Calculated properties

1. Y5ZrSb6 (C2/m), neutral Y interstitial, 36-atom cell: DFT (r2SCAN) largest shift of a host atom 2.629 Å
2. Ta3ReSe8 (Imm2), neutral Se vacancy (site 1 of 4), 24-atom cell: r2SCAN+rVV10 density of states within about 0.4 eV of the Fermi level 0.436 states/eV per atom
3. RbNa4I5 (C2/m), (100) surface, 13.4 Å film: DFT-PBEsol surface energy 0.20 J/m2
4. Ag2MoO4 (Fd-3m): DFT-PBEsol volume 14.0 Å³/atom [lab value: volume = 14.45 Å³/atom (298 K, diffraction)]
5. ordered PbS₀.₆Te₀.₄(010) slab (R3̄m), 8.7 Å thick layer: SOGGA theoretical smallest direct gap 1.206 eV
6. V8Mo (I4/mmm), (101) surface, 5.6 Å film: hybrid DFT (HSE06) density of states within about 0.2 eV of the Fermi level 0.729 states/eV per atom
7. NbVMo8Si6 (C2), neutral Nb-on-Mo antisite, 32-atom cell: DFT-PBEsol density of states within about 0.4 eV of the Fermi level 0.613 states/eV per atom
8. Sc₃Si₅ (P31m), neutral Si antisite on the Sc site, 24-atom supercell, Sc-rich conditions: DFT (r2SCAN) formation energy 4.73 eV
9. AgNi₃Ca₂Sb₄ (P4̄m2), Pt dopant on an Ag site, sublattice concentration 1/4: DFT-PBEsol substitution energy -0.90 eV
10. Cr₃Si (Pm3̄n), Sn dopant on a Cr site, sublattice concentration 1/24: r2SCAN+SOC density of states within about 0.4 eV of the Fermi level 0.694 states/eV per atom
11. Rh₅V, (010) surface slab, ca. 11 Å thick, outermost rhodium exchanged for palladium: DFT-PBEsol density of states within about 0.2 eV of the Fermi level 1.056 states/eV per atom
12. NiTe (I4/m): mBEEF density of states within about 0.2 eV of the Fermi level 0.623 states/eV per atom
13. In₂ZnS₂Se₂ (P1), As dopant on a S site (site 2 of 2), sublattice concentration 1/10: DFT (LDA) net spin moment of the cell 1 μB, largest spin moment on one atom 0.669 μB
14. CaLu2Po4 (P2/m), neutral Po vacancy (5-fold site), 28-atom cell, from the pure elements: AM05 (remark: doubtful: it includes the strain energy of another functional's geometry) formation energy 3.47 eV
15. Re₄YSi₂ (P4₂/mnm), Pb dopant on a Si site, sublattice concentration 1/8: DFT-PBEsol substitution energy 4.04 eV
16. NiCo₅B₂ (C2): DFT-PBEsol magnetic moment 0.70 μB/atom
17. Ca2Rh4NiB4 (Fmmm), Hf substituting for Ca, 1 in 8: r2SCAN+SOC (remark: doubtful: it includes the strain energy of another functional's geometry) substitution energy 0.76 eV
18. Bi₃Tl₄Na₄Cs₄Sb (R3m): DFT (r2SCAN) (remark: doubtful: the result may have an error that comes from the set-up or the analysis) electron effective mass 0.33 m_e
19. SnCu₂Cl₆ (R3), freestanding sheet, 2 layers thick: HISS (remark: doubtful) ionization potential 7.56 eV
20. D022 VPt3 (I4/mmm), Sb substituting for V, 1 in 8: DFT-PBEsol substitution energy 1.50 eV
21. Ti4MnCo5 (P4/mmm), (110) surface, 8.3 Å film: DFT (r2SCAN) (remark: doubtful) work function 4.35 eV
22. 1T-NbS₂: optB88-vdW density of states within about 0.4 eV of the Fermi level 0.543 states/eV per atom
23. CdPb₂S₃(100) slab (Imm2), 8.4 Å thick layer: r2SCAN+rVV10 electron affinity 3.46 eV
24. epsilon-InSe (P-6m2), Sn substituting for Se (site 1 of 2), 1 in 16: DD-RSH-CAM (remark: doubtful) net spin moment of the cell 2 μB, largest spin moment on one atom 0.575 μB
25. CsCl-type ThSe(110) slab, 10.2 Å thick layer: DFT (r2SCAN) mean distance to the nearest neighbour 3.102 Å, distance between the film's outermost nuclei 7.743 Å, shortest distance between two atoms 3.073 Å
26. Mn3Co2Pt3Ni4 (P4mm), Ag substituting for Ni (next to 4 Mn, 4 Ni and 4 Pt), 25% Ag: DFT (r2SCAN) lattice constant a 3.920 Å, lattice constant c 10.37 Å, mean distance from the doped site to its 12 nearest neighbours 2.732 Å, change in volume per atom 4.159 %
27. SnIn₃(111) slab (Pm3̄m), 8.1 Å thick layer: DFT-PBEsol theoretical band gap 0.00 eV [lab value: bulk SnIn3 (I4/mmm): band gap = 0 eV (a metal, no gap)]
28. hexagonal LaBr3 (P63/m), (0001) surface, 15.6 Å film: MACE-MPA-0+D3(BJ) (machine-learned potential) surface energy 0.46 J/m2
29. TlNa₂As (P2₁/m): DFT (r2SCAN) hole mass (harmonic mean over directions) 0.901 m_e
30. Zn2Al7 (P-31m), (10-10) surface, 4.2 Å film: DFT (r2SCAN) surface energy 1.02 J/m2
31. SnAgLu(112̄0) slab (P6₃mc), 9.2 Å thick layer: DFT (r2SCAN) surface energy 1.22 J/m2
32. ordered K₀.₅Li₀.₅Br(010) slab (Cmcm), 21.7 Å thick layer: hybrid DFT (HSE06) ionization potential 7.39 eV